Formula & Symmetry & Case & Functional & Remark & Result & experiment \\
\hline
LaSc2O4 & Cmcm & - & r2SCAN meta-GGA & - & θD from elastic constants 572.4 K & - \\
AgAuNiSn & P3m1, no. 156 & under 10 GPa & HSE06 hybrid DFT & doubtful & average Fermi velocity 5.686 10⁵ m/s & - \\
AgAlSiTe₄ & I-4, no. 82 & - & DFT (PBEsol) & - & volume per atom 29.5 Å^3/atom & - \\
FeHfInRh & F-43m, no. 216 & at the lattice parameters of HfFeRhAl & LDA (VWN) & - & N(E) within ~0.2 eV of EF 0.180 states/eV per atom; average Fermi velocity 3.194 10⁵ m/s; maximum spin magnetic moment on a single atom 0.000 Bohr magnetons & - \\
Ti4CrN4 & I4/m & - & BEEF-vdW & - & volume per atom 10.2 Å^3/atom & - \\
Cu2ZnSnS4 & I-42m & +1.5% uniaxial strain along [110] & HSE06 hybrid DFT & - & lattice parameter a 5.466 angstrom; c lattice constant 10.84 angstrom; calculated density 4.508 g/cc; mean nearest-neighbor separation 2.343 angstrom; d_min(S–first shell) 2.326 angstrom; longest S–neighbour distance in the first coordination sphere 2.423 angstrom & unstrained Cu2ZnSnS4 (I-42m): a = 5.434, c = 10.856 Å (single crystal, single-crystal diffraction); unstrained Cu2ZnSnS4 (kesterite, I-42m): density = 4.567 g/cm³ (powder, X-ray density, X-ray diffraction) \\
CsI₃Ta & P6₃/mmc, no. 194 & - & mBEEF & doubtful: the k-mesh, or the interpolation on it, may be too coarse & N(E) within ~0.2 eV of EF 0.373 states/eV per atom & - \\
TiZrO4 & C2/m & +3% uniaxial strain along [001] & DFT (PBEsol) & - & hole effective mass mh* harmonically averaged over directions 2.210 m_e; median photon energy of the optical transitions 6.613 eV; E(ε) − E(0) 5.887 meV atom⁻¹; uniaxial stress (tension positive) 4.884 GPa & - \\